{"compound": "MnFeNi", "space_group": "P3m1", "system": "-0.75% uniaxial strain along [0001]", "method": "PBEsol", "lattice constant a [angstrom]": 2.431, "unit-cell edge length c [angstrom]": 5.934, "mass density [g/cm³]": 9.270, "⟨dNN⟩ [angstrom]": 2.364, "shortest bond length from Ni to its first coordination sphere [angstrom]": 2.431, "maximum first-shell Ni–neighbour separation r_max [angstrom]": 2.474}
{"compound": "tetragonal Na2Li3F5", "space_group": "I4/mmm", "system": "(001) biaxial strain, ε = -3%", "method": "PBE", "theoretical band gap [eV]": 7.12}
{"compound": "tetragonal BaSrHf2O6", "space_group": "P4/mmm", "system": "shear strain of +1.5% between the [110] and [001] directions", "method": "SevenNet-l3i5 (machine-learned potential)", "energy relative to the unstrained structure [meV/atom]": 0.839, "τ [GPa]": 1.235}
{"compound": "NiIBr", "system": "two-dimensional structure, both in-plane lattice constants changed by +2%", "method": "r2SCAN", "remark": "doubtful", "ionization potential (IP) [eV]": 5.69}
{"compound": "cubic TiTaRu2", "space_group": "Fm-3m", "system": "at the lattice parameters of TiTaMo2", "method": "PBEsol", "avg. Fermi velocity vF [10⁵ m/s]": 3.047}
{"compound": "rhombohedral Ge2SSe", "space_group": "R-3m", "method": "r2SCAN+rVV10", "elastic tensor component C44 [GPa]": 72.33, "VRH Poisson's ratio": 0.195, "polycrystalline P-wave velocity [km s⁻¹]": 5.156, "transverse acoustic velocity vT in polycrystalline form [km s⁻¹]": 3.175, "Debye temperature from elastic wave velocities [K]": 380.6}
{"compound": "tetragonal Pt2CuIn", "space_group": "P4/mmm", "system": "-2% [100] uniaxial strain", "method": "PBE", "D(E) averaged from about 0.2 eV below to about 0.2 eV above EF [states/eV per atom]": 0.280, "energy relative to the unstrained structure [meV/atom]": 2.171, "uniaxial stress (+ tensile, − compressive) [GPa]": -2.326}
{"compound": "tetragonal aluminum orthoarsenate (AlAsO4)", "space_group": "I-4", "system": "-2% [001] uniaxial strain", "method": "PBEsol", "V/N [Å^3/atom]": 16.5, "lab value": "unstrained AlAsO4 (P3121): volume = 13.68 Å³/atom (diffraction)"}
{"compound": "tetragonal tungsten digermanide (WGe2)", "space_group": "I4/mmm", "method": "r2SCAN+D3(BJ)", "D(E) averaged from about 0.2 eV below to about 0.2 eV above EF [states/eV per atom]": 0.201, "avg. Fermi velocity vF [10⁵ m/s]": 4.740}
{"compound": "A15 Nb3Bi", "method": "r2SCAN", "V/N [Å^3/atom]": 19.2}
{"compound": "rhombohedral TaZrC2", "space_group": "R-3m", "system": "at the lattice parameters of HfZrC2", "method": "PBEsol", "⟨dNN⟩ [angstrom]": 2.300, "average nearest-neighbor distance at the 6-coordinate Ta site [angstrom]": 2.279}
{"compound": "hexagonal YCo4B", "space_group": "P6/mmm", "system": "FM state", "method": "r2SCAN", "D(E) averaged from about 0.4 eV below to about 0.4 eV above EF [states/eV per atom]": 0.897, "electron spin polarization in an energy window around EF [%]": -57.33, "maximum site-projected spin moment [μB]": 1.919, "lab value": "YCo4B (P6/mmm): ordered moment = 0.6 μB (powder, for Co, neutron diffraction)"}
{"compound": "orthorhombic FePtPdNi", "space_group": "Pmm2", "system": "+3.6% (001) biaxial strain, out-of-plane dimension fixed", "method": "PBE", "⟨dNN⟩ [angstrom]": 2.690, "shortest bond length from Ni to its first coordination sphere [angstrom]": 2.622, "maximum first-shell Ni–neighbour separation r_max [angstrom]": 2.772}
{"compound": "rhombohedral Li2Br3", "space_group": "R-3c", "system": "at a pressure of 8 GPa", "method": "PBEsol", "D(E) averaged from about 0.2 eV below to about 0.2 eV above EF [states/eV per atom]": 0.860}
{"compound": "tetragonal Sn2BiNbO6", "space_group": "P4/mmm", "method": "MACE-MPA-0 (machine-learned potential)", "minimum optical phonon frequency ω_min at the Γ point (imaginary modes negative) [cm⁻¹]": -220.8}
{"compound": "monoclinic HfVS4", "space_group": "P21/c", "method": "PBE", "D(E) averaged from about 0.4 eV below to about 0.4 eV above EF [states/eV per atom]": 0.411, "electron spin polarization in an energy window around EF [%]": 83.31, "maximum site-projected spin moment [μB]": 1.445}
{"compound": "rhombohedral GeSc2Se2Te2", "space_group": "R3m", "method": "rVV10", "D(E) averaged from about 0.2 eV below to about 0.2 eV above EF [states/eV per atom]": 0.205}
{"compound": "orthorhombic HfTiN", "space_group": "Cmmm", "system": "-1.2% [010] uniaxial strain", "method": "PBE", "theoretical band gap [eV]": 0.00}
{"compound": "rhombohedral Mg4Zn3O7", "space_group": "R-3m", "system": "+3% [1-100] uniaxial strain", "method": "LDA", "theoretical lowest direct band-gap energy E_dir [eV]": 2.003}
{"compound": "1T-HfSe2", "space_group": "P-3m1", "system": "+0.8% uniaxial strain along [11-20]", "method": "PET-MAD-S 1.6+D3(BJ) (machine-learned potential)", "remark": "without LO-TO splitting", "top zone-centre optical mode [cm⁻¹]": 227}
{"compound": "monoclinic Hf2Ti3N5", "space_group": "C2/m", "system": "+0.75% [001] uniaxial strain", "method": "r2SCAN", "V/N [Å^3/atom]": 10.5}
{"compound": "monoclinic In2Ga2NAs3", "space_group": "Pm", "system": "(100) biaxial strain, ε = +1%", "method": "PBEsol", "lattice constant a [angstrom]": 6.498, "b [angstrom]": 3.908, "unit-cell edge length c [angstrom]": 6.969, "mass density [g/cm³]": 5.705, "⟨dNN⟩ [angstrom]": 2.303, "shortest bond length from In to its first coordination sphere [angstrom]": 2.181}
{"compound": "Mn4SeTe3", "space_group": "P4mm", "method": "MS2", "magnetization M [μ_B/atom]": 0.00}
{"compound": "NbTi2VS8", "space_group": "P2/m", "method": "r2SCAN", "D(E) averaged from about 0.4 eV below to about 0.4 eV above EF [states/eV per atom]": 0.309, "electron spin polarization in an energy window around EF [%]": 60.38, "maximum site-projected spin moment [μB]": 1.623}